First-principles data

PbTiO3 (lead titanate) in Imma, lattice parameters set to PbHfO3 values
functional: DD-r2SCANH
calculated energy band gap: 3.10 eV

AlTe (aluminum monotelluride) in R3m, pressurized to 3 GPa
functional: r2SCAN+D3(BJ)
calculated energy band gap: 0.77 eV

ZrS2Br2 in C2/m, +2% (001) biaxial strain, out-of-plane dimension fixed
functional: HSE06+D3
calculated energy band gap: 2.37 eV

Zn3In in R-3m
functional: GAM
remark: doubtful: it relaxed to a cell whose proportions differ from the given one's by over 8%
calculated energy band gap: 0.00 eV

TiVMoSnS8 in P2/m
functional: r2SCAN+rVV10
calculated energy band gap: 0.00 eV

CsRb2InI6 in R3, lattice parameters set to CsRb2YI6 values
functional: HSE06
calculated energy band gap: 2.80 eV

MgLu2GeO6 in R3, -2.4% (0001) biaxial strain
functional: PBEsol
calculated energy band gap: 4.25 eV

CoPtF6 in R-3, +0.8% (10-10) biaxial strain
functional: HSE06
remark: doubtful: two programs disagree under PBEsol
calculated energy band gap: 3.68 eV

Ca2N2H in C2/c
functional: HSE06
calculated energy band gap: 0.00 eV

ordered GaP0.8As0.2 in I-4
functional: PBEsol
calculated energy band gap: 1.41 eV
observed: GaP0.8As0.2 (alloy, F-43m): band gap = 2.2 eV (300 K)

SrAg3Ga2 in P6/mmm
functional: r2SCAN
calculated energy band gap: 0.00 eV

Mg4AsPN6 in Cm
functional: MN12-SX
calculated energy band gap: 4.61 eV